Simulation summary

With HSE06@PBE, we obtain for Ga<sub>3</sub>AlN<sub>4</sub> in Pm (+2.4% uniaxial deformation along [010]) a calculated band gap E<sub>g</sub> of 3.59 eV. Experiment gives Ga3AlN4 (alloy, P63mc) a band gap of 3.95 eV (film, 106 nm, 300 K, spectroscopic ellipsometry).
Calculations on LuScTi<sub>2</sub>O<sub>7</sub> in C2 with PBEsol yield a calculated band gap E<sub>g</sub> of 3.67 eV.
Calculations on AlB<sub>3</sub>P<sub>4</sub> in Imm2 with GFN1-xTB (tight binding) yield an electronic density of states near the Fermi level (within about 0.2 eV) of 0.137 states/eV per atom.
Calculations on a 2D sheet of ordered TlGaSe₀.₅S₀.₅Te with PBE yield a calculated band gap E<sub>g</sub> of 1.07 eV.
With PBEsol, we obtain for α-quartz GeO2 in P3121 a calculated lowest direct bandgap of 3.420 eV. In experiments on it, the band gap is 6.6 eV (hexagonal, quartz type).
Calculations on TaNbN<sub>2</sub> in Imm2 with RPBE yield a V/N of 11.1 Å³ per atom.
With PBEsol, we obtain for GeSiO4 in Fmmm (at 4 GPa) a V/N of 18.8 Å³ per atom.
Calculations on L12 Ni<sub>3</sub>Ge in Pm-3m with PET-OMat-S (machine-learned potential) yield an isotropic aggregate V<sub>P</sub> of 5.809 km s⁻¹, a transverse acoustic velocity v<sub>T</sub> in polycrystalline form of 3.107 km s⁻¹ and a Debye temperature derived from elastic moduli of 459.7 K.
With PBE, we obtain for LaYGa<sub>2</sub>O<sub>6</sub> in P-3m1 a V/N of 13.6 Å³ per atom.
With PBEsol, we obtain for In<sub>2</sub>GaAl<sub>2</sub>N<sub>5</sub> in R3m (+2.4% biaxial (0001) strain at constant perpendicular cell length) a calculated band gap E<sub>g</sub> of 0.67 eV.
With PBE+D3(BJ), we obtain for SiZr<sub>2</sub>GeO<sub>8</sub> in Pmm2 (under 2 GPa pressure) a longest center-to-vertex distance in the Zr coordination polyhedron of 2.009 Å and a relative volume variation of -2.184 %.
With PBE+D3(BJ), we obtain for Sn<sub>2</sub>Se<sub>3</sub>Te in P3m1 a formation energy of -0.15 eV per atom.
Calculations on Li<sub>2</sub>NbAsO<sub>6</sub> in R3 with PBEsol (remark: doubtful) yield a hole effective mass (harmonic mean over directions) of 2.775 m_0.
With PBE, we obtain for In<sub>2</sub>GaS<sub>3</sub> in Immm an electronic density of states near the Fermi level (within about 0.2 eV) of 0.315 states/eV per atom.
With r2SCAN, we obtain for Ga<sub>5</sub>AlN<sub>6</sub> in P3m1 (biaxially strained by -1.5% in the (0001) plane) an average electron effective mass of 0.22 m_0.
Calculations on HfZr<sub>2</sub>TiO<sub>8</sub> in Pm with PBEsol yield a V/N of 19.7 Å³ per atom.
With PET-OMat-S (machine-learned potential), we obtain for W<sub>4</sub>N<sub>3</sub> in I4/mmm (remark: without LO-TO splitting) a highest phonon wavenumber at q = 0 (without LO–TO splitting) of 600 1/cm.
With SCAN, we obtain for CsBiO<sub>3</sub> in Pm-3m a calculated band gap E<sub>g</sub> of 0.00 eV.
Calculations on SrAgSeH in P4/nmm with PBEsol yield a formation energy of -0.80 eV per atom.
Calculations on Fe9Pt2Ge in Cmmm (-1.5% uniaxial strain along [100]) with PET-OMat-S (machine-learned potential) yield a total energy per atom referenced to zero strain of 0.788 meV/atom and a uniaxial stress (tension positive) of -1.433 GPa.
With r2SCAN, we obtain for Pd<sub>2</sub>GeSi in P4mm a V/N of 15.0 Å³ per atom.
Calculations on Ga2B2N3P in P3m1 with PBE+D3(BJ) yield a lattice constant a of 2.631 Å, a unit cell dimension c of 15.39 Å, a calculated density of 4.211 g/cc and a mean nearest-neighbour distance of 1.886 Å.
Calculations on Y<sub>2</sub>Mn<sub>2</sub>AlSb in Amm2 with LDA (VWN) yield an electronic density of states near the Fermi level (within about 0.2 eV) of 1.334 states/eV per atom, a spin polarisation near the Fermi level of -27.14 % and a maximum atom-resolved spin moment of 2.615 μ_B.
Calculations on Lu3Fe11C4 in P6/mmm with PBE yield a V/N of 11.6 Å³ per atom.